Calculated properties

In the lab, Ge (diamond cubic, Fd-3m) shows a highest zone-centre phonon of 300.5 cm⁻¹ (300 K, micro-Raman spectroscopy). Ge (P63/mmc) was studied in DFT-PBE (remark: without LO-TO splitting), where its maximum zone-center phonon frequency (no LO-TO splitting) equals 100 cm^-1.

VPt2Si3 (Pmc21) (+3% biaxial strain in the (001) plane) was studied in DFT (r2SCAN), where its lattice parameter a equals 3.579 angstrom, its b-axis length equals 9.369 angstrom, its lattice parameter c equals 5.331 angstrom, its crystal density equals 9.761 g/cm3, its avg. NN distance rNN equals 2.451 angstrom and its d_min(Si–first shell) equals 2.390 angstrom.

Y3Sc4N7 (C2/m) (C2/m-ordered, unlike-pair fraction 43%) was studied in DFT (r2SCAN), where its volume equals 12.9 Å³/atom.

HfTaCrN3 (Imm2) was studied in SevenNet-0 (machine-learned potential), where its volume equals 10.6 Å³/atom.

Within HSE03, Cs2ReCl6 (Fm-3m) is found to have a calculated band-gap energy of 2.59 eV.

Hf6CN3 (Pm) (+1.5% biaxial strain in the (100) plane) was studied in DFT (r2SCAN), where its maximum first-shell bond length around hafnium equals 2.320 angstrom and its out-of-plane strain ε⊥ for the (100) orientation equals -0.656 %.

Within DFT (r2SCAN), MoCo2Si (Fm-3m) (with the lattice vectors of CrCo2Si) is found to have a magnetic moment per atom of 0.97 μB/atom.

Hg3S2Se (P3m1) was studied in DFT-PBE, where its volume equals 28.2 Å³/atom.

Within DFT-PBE, Mn7CrP2As4 (Cm) is found to have an E_form of -0.29 eV per atom.

Within DFT (r2SCAN), Nb3MoO6 (R3) (+1% biaxial strain in the (0001) plane, other dimensions held) is found to have an avg. NN distance rNN of 2.104 angstrom, a d_min(O–first shell) of 2.097 angstrom and a maximum first-shell bond length around oxygen of 2.174 angstrom.

Within DFT-PBEsol, SrPbZr2O6 (I-42m) (biaxial ε∥ = +3%, (001) plane) (remark: without LO-TO splitting) is found to have a maximum zone-center phonon frequency (no LO-TO splitting) of 784 cm^-1.

Within MACE-MPA-0 (machine-learned potential), Ba2GaTaO6 (P4/mmm) is found to have a volume of 13.8 Å³/atom.

Within MACE-MPA-0 (machine-learned potential), TiBiSc2O6 (R32) is found to have an E_form of -2.76 eV per atom.

KLaSn2O6 (P4/mmm) (+1.5% (001) biaxial strain, out-of-plane dimension fixed) was studied in DFT-PBE, where its avg. NN distance rNN equals 2.231 angstrom, its d_min(Sn–first shell) equals 2.045 angstrom and its maximum first-shell bond length around tin equals 2.103 angstrom.

Ge5Si9 (R3m) (-1.5% uniaxial strain along [0001]) was studied in DFT-PBE, where its volume equals 21.3 Å³/atom.

Within DFT-PBEsol, Sr2NbTiO6 (P4/mmm) (under an applied pressure of 16 GPa) is found to have a volume of 11.5 Å³/atom.

ScGe2SbTe5 (P3m1) (biaxial ε∥ = +0.5%, (0001) plane) was studied in DFT-PBE, where its average electron effective mass equals 0.26 m₀.

Within DFT-PBEsol, ordered Mg1.5Cd0.5NI (Cmm2) (+2.4% uniaxial deformation along [010]) is found to have a lattice parameter a of 7.459 angstrom, a b-axis length of 7.799 angstrom, a lattice parameter c of 6.128 angstrom, a crystal density of 4.352 g/cm3, an avg. NN distance rNN of 2.275 angstrom and a d_min(Mg–first shell) of 2.052 angstrom.

CoPt2Si6 (Immm) was studied in DFT-PBE, where its lowest zone-center optical phonon frequency (negative if imaginary) equals 87.00 cm^-1.

Within DFT-PBE, Sr3CrN3 (P63/m) is found to have a volume of 19.9 Å³/atom.

Within MACE-MPA-0 (machine-learned potential), ScGaN2 (P3m1) is found to have an E_form of -1.06 eV per atom.

Within RPBE, SrSnNb2O6 (P4/mmm) is found to have a calculated band-gap energy of 0.00 eV.

MoVS2Se2 (P-6m2) (biaxial ε∥ = -0.75%, (0001) plane) was studied in PBE+rVV10L, where its density of electronic states g(E) within roughly 0.2 eV on either side of the Fermi level equals 0.445 states/eV per atom, its DOS spin polarization near EF equals -38.78 % and its largest atomic spin magnetic moment equals 0.636 μB.

Within vdW-DF-cx, CrVO3 (R3c) is found to have a magnetic moment per atom of 0.00 μB/atom.

Within DFT (r2SCAN), SnGeSi10 (Cm) (-1% biaxial strain in the (100) plane) is found to have a volume of 21.0 Å³/atom.

BaCuF4 (Cmc21) (-2% uniaxial deformation along [001]) was studied in DFT-PBEsol, where its density of electronic states g(E) within roughly 0.4 eV on either side of the Fermi level equals 0.330 states/eV per atom, its elastic strain energy equals 1.262 meV per atom and its uniaxial stress (tension positive) equals -1.226 GPa.

Within DFT (r2SCAN), In5GaP6 (P31m) is found to have an elastic stiffness coefficient c13 of 36.42 GPa, an elastic stiffness coefficient c33 of 144.5 GPa, an elastic stiffness coefficient c44 of 30.54 GPa, a Poisson's ratio (Voigt–Reuss–Hill average) of 0.279, a hardness (Vickers, empirical estimate) of 5.549 GPa and a longitudinal wave velocity of the polycrystalline aggregate of 5.083 km/s.

InGaAlAs3 (P3m1) was studied in GFN1-xTB (tight binding), where its volume equals 23.8 Å³/atom.

Experimentally, unstrained MnP (Pnma) has an ordered moment of 1.3 μB (for Mn). Within DFT-PBE, orthorhombic MnP (Pnma) (-1.5% uniaxial deformation along [010]) is found to have a density of electronic states g(E) within roughly 0.2 eV on either side of the Fermi level of 0.558 states/eV per atom, a DOS spin polarization near EF of -44.93 %, a largest atomic spin magnetic moment of 1.442 μB, an elastic strain energy of 1.622 meV per atom and a uniaxial stress (tension positive) of -2.515 GPa.

CrTiHfN3 (P3m1) was studied in DFT (r2SCAN), where its magnetic moment per atom equals 0.35 μB/atom.

Within SevenNet-0 (machine-learned potential), MoCo3 (Pm-3m) is found to have a lowest zone-center optical phonon frequency (negative if imaginary) of 138.1 cm^-1.

Li2Al2SiGe3O12 (P1) was studied in rigid-ion Morse (force field), where its volume equals 10.6 Å³/atom.